formula; symmetry; case; method; remark; result; expt.
Fe₂Pt₅ (010); #15; -; r2SCAN; -; surface energy 1.68 J/m²; -
Cu₂Ga₂TeS₃; #5; -; r2SCAN's bands fitted to HSE06's (with spin-orbit coupling); -; band gap of the bands used, in HSE06 with spin-orbit coupling 1.73 eV; -
Ba₃Al₂Sb₄; #62; gap: own, wavelength: 589, thickness: 500; r2SCAN; -; "calculated height of the onset of absorption above the band gap 0.29 eV; calculated Kane energy of the transition across the least direct gap 0.00 eV; refractive index at 589 nm 4.05; birefringence at 589 nm 0.381"; -
La₃ZnO; #74; -; PBEsol with the coupling to phonons; -; Sommerfeld coefficient γ 9.53 mJ/(mol K²); -
CaBi2Ta2O9; Cmc21; -; r2SCAN; -; energy of formation -2.61 eV per atom; -
CuHg2AlSe4; I-4; -; r2SCAN; -; net moment 0.00 μB per atom; -
Sc₃MoN₄; #2; temperature: 300; r2SCAN; without scattering by electrons; "lattice thermal conductivity in its best direction at 300 K by the Boltzmann equation in r2SCAN 20.79 W/(m K); mean lattice thermal conductivity with one isotope of each element at 300 K by the Boltzmann equation in r2SCAN 17.72 W/(m K); lattice thermal conductivity along a at 300 K by the Boltzmann equation in r2SCAN 18.21 W/(m K); lattice thermal conductivity along b at 300 K by the Boltzmann equation in r2SCAN 20.73 W/(m K); lattice thermal conductivity along c at 300 K by the Boltzmann equation in r2SCAN 13.89 W/(m K)"; -
beta-BiFeO3; Pnma; -; r2SCAN+U; -; bulk modulus 181 GPa; BiFeO3 (R3c): bulk modulus 100 GPa (powder, synchrotron XRD in a diamond anvil cell at room temperature)
ZnInAsTe; #31; -; r2SCAN; -; volume 28.6 Å³ per atom; -
Mg2VO3; P-3m1; -; r2SCAN+U; -; "free path beyond which half of the heat is carried at 300 K by the Boltzmann equation in r2SCAN+U 27.3 nm; share of the heat-carrying phonons' scattering that is by four-phonon collisions at 300 K by the Boltzmann equation in r2SCAN+U 7.0 %"; -
NaBaY(BO₃)₂ (101̄7); #148; -; r2SCAN; -; surface energy 0.87 J/m²; -
Cu₄GeS₄; #14; -; HSE06; -; calculated least direct gap 1.38 eV; -